formula, space group, system, method, remark, result, experiment
potassium lanthanum hafnium oxide (KLaHf2O6), "Amm2, no. 38", -, r2SCAN meta-GGA, -, lattice constant a 8.237 Å; lattice constant b 5.768 Å; lattice constant c 5.782 Å; density 7.628 g/cm³; mean distance to the nearest neighbour 2.187 Å, -
TiO2-II, -, +0.8% [001] uniaxial strain, GFN1-xTB (tight binding), -, lowest optical phonon at the zone centre (negative if imaginary) 135.8 cm⁻¹, -
intermetallic Ni7AuIn4, "P-6m2, no. 187", at 12 GPa, GGA-PBE, -, density of states within about 0.4 eV of the Fermi level 0.621 states/eV per atom, -
ZrTiSi4, Amm2, +1% biaxial strain in the (001) plane, LAK, -, density of states within about 0.2 eV of the Fermi level 0.215 states/eV per atom, -
CdZnSe2, R3m, +2% biaxial strain in the (0001) plane, Stillinger-Weber (force field), -, lowest optical phonon at the zone centre (negative if imaginary) 71.67 cm⁻¹, -
vacancy-ordered double perovskite Cs2PtI6, -, -, GGA-PBE, -, mean electron mass 0.40 m_e, -
NiCu2Al3, P4/mmm, -, GGA-PBEsol, -, volume 12.5 Å³/atom, -
ordered W0.75Mo0.25Si2, "P2/m, no. 10", -, GGA-PBEsol, without LO-TO splitting, top optical phonon 446 cm-1, -
VW3CN3, "Cm, no. 8", -, GGA-PBEsol, -, density of states within about 0.2 eV of the Fermi level 0.422 states/eV per atom, -
molybdenum chromium oxide (MoCrO6), "Amm2, no. 38", -, optB88-vdW, -, mean electron mass 0.85 m_e, -
scandium gallium aluminum nitride (Sc2GaAlN4), "P3m1, no. 156", under biaxial strain of +0.8% in the (0001) plane, CHGNet 0.3.0 (machine-learned potential), -, volume 12.9 Å³/atom, -
intermetallic RhAl, "P3m1, no. 156", -, GGA-PBEsol, -, energy of formation -0.37 eV/atom, "RhAl (Pm-3m): formation enthalpy -212.7 kJ/mol, or -1.102 eV/atom (powder, direct synthesis calorimetry)"
Ge2Sb2S5, "P-3m1, no. 164", cell parameters taken from Ge2Ga2S5, DFT-LDA, doubtful, density of states within about 0.2 eV of the Fermi level 0.084 states/eV per atom, -
TaMo3Se8, P-6m2, -, PBE+D3(BJ), -, lattice constant a 3.317 Å; lattice constant c 25.35 Å; density 7.565 g/cm³; mean distance to the nearest neighbour 2.545 Å; shortest distance from Se to its first shell of neighbours 2.535 Å; longest distance from Se to its first shell of neighbours 2.574 Å, -
B1 TaC, -, -, AM05, without LO-TO splitting, top optical phonon 566 cm-1, -
manganese gold oxide (Mn2Au5O6), "P-31m, no. 162", -, r2SCAN meta-GGA, -, largest spin moment on one atom 3.800 μB, -